Simulation summary

The (110) surface of Sr3AsN (Pm-3m) was studied in r2SCAN+rVV10, where its specific surface energy equals 0.73 J/m^2. Within r2SCAN meta-GGA, NiPtGe (P4/nmm) is found to have an E_form of -0.28 eV atom⁻¹. SrMo2N3 (R3m) was studied in a learned potential, which relaxed it where DFT didn't, where its volume from machine-learning force field relaxation without DFT refinement equals 11.41 Å³ per atom, its MLFF formation energy at the MLFF-optimized geometry equals -0.480 eV atom⁻¹ and its distance to the convex hull for the structure optimised solely with a machine-learnt potential equals 208 meV per atom. Within r2SCAN-D4, Be ZIF with F at position 2 and N at 4 and 5 is found to have a ρ of 0.971 g/cm^3 and a maximum cavity diameter of 10.7 Å. h-W2N3 was studied in r2SCAN meta-GGA, where its average volume per atom equals 11.5 Å³ per atom. CeHfRe4 (P-3m1) was studied in DFT (PBE), where its net magnetic moment μ equals 0.00 μB/atom. Within PBE, the Cu(111) surface under −1% strain at 150 °C and 100 Pa is found to have an energy of the most favorable exchange with the second layer of 0.00 eV, an E_act for O + H of 1.10 eV and a log10 of the cleaning time in s of 0.80. Within r2SCAN+rVV10, PtSc3TeI2 (R3m) is found to have a ρ of 6.22 g/cm^3, an energy relative to the most stable decomposition products of 85 meV per atom, a cohesion energy of 4.68 eV atom⁻¹ and a total density of states (TDOS) at E_F of 0.68 per eV per atom. Within r2SCAN meta-GGA, Th2Pd2In (P4/mbm) is found to have a net magnetic moment μ of 0.00 μB/atom. Within DFT (PBE), the silicon dimer functionalized with H3C– (left) and –OH (right) at a strain of −1% is found to have a destabilisation due to strain and steric congestion of 0.11 eV per dimer and an ionization potential of 3.91 eV. Within r2SCAN meta-GGA, Re2RuOs2 (P6_3/mmc) is found to have a theoretical energy gap of 0.00 eV. Experiment gives CdAl2Te4 (defect chalcopyrite (uncertain), I-4) a density of 5.1 g/cm³. CdAl2Te4 (I-42m) was studied in HSE06+D3, where its theoretical direct band gap equals 2.21 eV, its ρ equals 5.28 g/cm^3 and its energy relative to the most stable decomposition products equals 13 meV per atom. When PtP2 (Pa-3) is measured, the volume is 15.40 Å³/atom (diffraction). pyrite-type PtP2 was studied in r2SCAN+rVV10, where its average volume per atom equals 15.5 Å³ per atom. Li2BaCaH6 (P4/mmm) was studied in DFT (PBEsol), where its average volume per atom equals 10.7 Å³ per atom. Ta2VB6 (R-3m) was studied in r2SCAN meta-GGA, where its ρ equals 10.01 g/cm^3, its cohesion energy equals 7.12 eV atom⁻¹ and its total density of states (TDOS) at E_F equals 0.279 per eV per atom. HgCd2Cl6 (P-1) was studied in r2SCAN+D4, where its smallest energy separation to the next band among states near the valence band maximum equals 0.11 eV, its lowest hole effective mass in any crystal direction equals 1.28 m₀, its largest principal effective mass of holes equals 14.48 m₀ and its energy separation between the highest and second-highest valence bands at the VBM k-point equals 0.26 eV. YCuIn (P-62m) was studied in r2SCAN meta-GGA, where its net magnetic moment μ equals 0.00 μB/atom. CaMgGa2C6 (P6mm) was studied in a learned potential, on slabs that it relaxed and DFT didn't, where its weighted surface energy ⟨γ⟩ from the Wulff construction (slabs optimised with an ML potential, not with DFT) equals 0.88 J/m^2, its surface area share of the dominant form in the equilibrium morphology (slabs relaxed by ML potential, not DFT) equals 62 %, its Wulff shape flatness (MLIP-relaxed slabs, no DFT relaxation) equals 4.16, its elongation of the equilibrium crystal shape from slabs relaxed with a machine-learned potential rather than DFT equals 1 and its Wulff shape sphericity (MLIP-relaxed slabs, no DFT relaxation) equals 0.68. Within r2SCAN meta-GGA, Rh3PbB (Pm-3m) is found to have an E_form of -0.23 eV atom⁻¹. CsPb2F5 (I4/mmm) was studied in r2SCAN meta-GGA, where its net magnetic moment μ equals 0.00 μB/atom. Within r2SCAN+U, 2H-BaMnO3 (P6_3/mmc) is found to have a net magnetic moment μ of 0.00 μB/atom. YScGe3S (Cmcm) was studied in r2SCAN meta-GGA, where its average volume per atom equals 19.7 Å³ per atom. Experiment gives Cu2ZnSiS4 (Pmn21) a volume of 18.26 Å³/atom (296 K, diffraction). Within r2SCAN+rVV10, Cu2ZnSiS4 (Pnma) is found to have an average volume per atom of 18.1 Å³ per atom. the Mo2N3(13-1) surface (C2/m) was studied in r2SCAN meta-GGA, where its electron work function equals 4.40 eV.